Computed values

Q: What does DFT-r2SCAN give for Ba2GeMg2Si (space group P-6m2, no. 187)?
A: The hole effective mass in the ab plane is 0.23 m_e and the hole effective mass along [001] is 0.66 m_e.

Task: estimate the DFT-r2SCAN result for NdO2PrS (space group P3m1, no. 156).
Answer: average electron effective mass 0.67 m_e

Task: estimate the r2SCAN+rVV10 result for Cl4In2Zn (space group P21/m, no. 11).
Answer: occupied Cl 3p band center relative to the valence band maximum -2.71 eV

Task: estimate the r2SCAN+rVV10 result for C5H8N2O (space group P-1, no. 2).
Answer: mean atomic volume 8.6 Å³ per atom
Measurements on it find a volume of 9.76 Å³/atom (293 K, diffraction).

Task: estimate the DFT-r2SCAN result for Mg2RuSc3 (space group P4/mmm, no. 123).
Answer: stiffness matrix element C11 156 GPa, stiffness matrix element C12 24.8 GPa, stiffness matrix element C13 48.3 GPa, stiffness matrix element C33 67.9 GPa, stiffness matrix element C44 55.9 GPa and stiffness matrix element C66 26.6 GPa

Task: estimate the r2SCAN+U shifted to the HSE06 gap result for FeLa2LiO6 (space group R-3, no. 148).
Answer: n_o(589 nm) 2.70 and RI at 589 nm (along c) 2.68

Task: estimate the DFT-r2SCAN result for Pd6SbV (space group P4/mmm, no. 123).
Answer: enthalpy of formation -0.33 eV atom⁻¹

Task: estimate the DFT-HSE06 result for AmCrOS2 (space group C2/m, no. 12).
Answer: calculated E_g (direct) 1.56 eV